Calculated properties

formula & space group & system & method & volume [Å³ per atom] & measured \\
\hline
C & Fd-3m & -1% biaxial strain in the (001) plane & AIREBO (force field) & 5.5 & unstrained C (Fd-3m): volume 5.67 Å³/atom (313 K, diffraction) \\